First-principles data

DFT-HSE06 run on Hf₂PbSrO₆ (Imm2), +2% strain along [001], no Poisson relaxation finished: computed min. direct gap = 4.862 eV
DFT-HSE06 run on HfSn₂GeAs₄ (Cm) finished: computed min. direct gap = 1.185 eV
DFT-HSE06 run on vacancy-ordered double perovskite Cs2ZrBr6 (Fm-3m) finished: computed min. direct gap = 3.885 eV [observed: Cs2ZrBr6 (Fm-3m): optical gap 3.76 eV (nanostructure, UV-visible absorption onset)]
DFT-r2SCAN run on Zn₂SrK₂S₄ (C2/m) finished: computed min. direct gap = 2.735 eV
rev-vdW-DF2 run on Te₂As₂S (R3̄m), P = 2 GPa finished: computed min. direct gap = 0.344 eV
DFT-HSE06 run on CuAgZnSnSe4 (I-4) finished: computed min. direct gap = 0.531 eV [observed: CuAgZnSnSe4 (alloy, I-4): band gap 1.12 eV (film)]
WC run on MgZnS2 (R3m) finished: computed min. direct gap = 2.525 eV
DFT-PBEsol run on ScInZnSe3 (Cmcm) finished: computed min. direct gap = 1.110 eV